crystal; symmetry; system; theory; calculated band gap [eV]; observed
trigonal SnSi5(11-20) surface; P3m1; 6.0 Å layer with hydrogen surface passivation; GGA-PBE; 1.48; -
hexagonal NaBeAs(11-20) surface; P6_3/mmc; 7.6 Å thick film; BLYP; 1.52; -
hexagonal AlBNP; P-6m2; -; HSE06 hybrid DFT; 0.44; -
monoclinic MoReSe4; Cm; freestanding sheet, N = 3 layers; r2SCAN meta-GGA; 0.00; -
tetragonal HfWO4(101) surface; P4/mmm; 5.7 Å thick film; GGA-PBE; 0.00; -
TaMn2Al; Fm-3m; (110) surface, 8.4 Å film; GGA-PBE; 0.00; -
MgSnO3; C2/m; -; LAK; 2.78; MgSnO3 (phase not stated): optical gap 3.38 eV (film, direct allowed, spray-deposited from 1:1 Mg:Sn solution, annealed at 500 C, Tauc plot)
monoclinic Al3InGa2P2Sb4; C2; -; PBE0; 1.64; -
rhombohedral GaAlO3(11-20) surface; R-3; 4.9 Å thick film; HSE06@PBE; 3.81; GaAlO3 (alloy, R-3c): band gap 6.45 eV (film, XPS energy-loss onset)
hexagonal BN; P-6m2; -; HSE06@PBE; 5.68; optical gap 6.04 eV (deep-UV cryogenic micro-photoluminescence of the exciton)
monoclinic TiSiN2O; Cc; -; HSEsol; 3.73; -
alpha-quartz SiO2(0001) surface; -; 9.2 Å thick film; RPBE; 3.77; bulk SiO2 (hexagonal, P3121): band gap 8.9 eV (direct)
fluorite-type LuH2(110) surface; Fm-3m; 14.2 Å thick film; revPBE+D3(BJ); 0.00; bulk LuH2 (Fm-3m): band gap 0 eV (a metal, no gap)
zinc-blende Si0.5Ge0.5; F-43m; -; HSE06@PBE; 1.13; Si0.5Ge0.5 (alloy, amorphous): optical gap 1.43 eV (film, hydrogenated a-Si,Ge:H, about 50 at.% Ge, magnetron sputtered, Tauc plot)
scheelite-type NaO4I(001) surface; I4_1/a; 8.8 Å thick film; PBE0@PBE; 5.20; -
monoclinic ZrSSe; Cm; freestanding sheet, 1-layer slab; r²SCANh; 1.63; bulk ZrSSe (alloy, P-3m1): band gap 1.32 eV (optical absorption)
In3AlGa2Se4Te2; -; freestanding sheet; GGA-PBEsol; 1.43; -
B1 AgCl(001) surface; -; 10.9 Å thick film; PW91; 1.10; bulk AgCl (Fm-3m): band gap 3.2 eV (298 K)
wurtzite GaP; P63mc; (10-10) surface, 6.6 Å film; r2SCAN meta-GGA; 1.76; GaP (P63mc): band gap 2.19 eV (nanostructure, film, 10 K, photoluminescence excitation)
SrHg; R-3m; -; r2SCAN meta-GGA; 0.00; -
CsCdBr3; P63/mmc; -; PW91; 2.94; optical gap 4.1 eV (experimental value quoted from earlier work)
monoclinic ordered Rb0.5Na0.5HO; Pm; -; GGA-PBE; 2.51; -
rhombohedral GaS; R-3m; -; r²SCAN+D3(BJ); 1.90; GaS (3-layer polytype, R-3m): band gap 2.55 eV (film, room-temperature photoluminescence)
wurtzite AlAs(10-10) surface; -; 10.5 Å thick film; HSE06@PBE; 2.28; bulk AlAs (F-43m): band gap 2.16 eV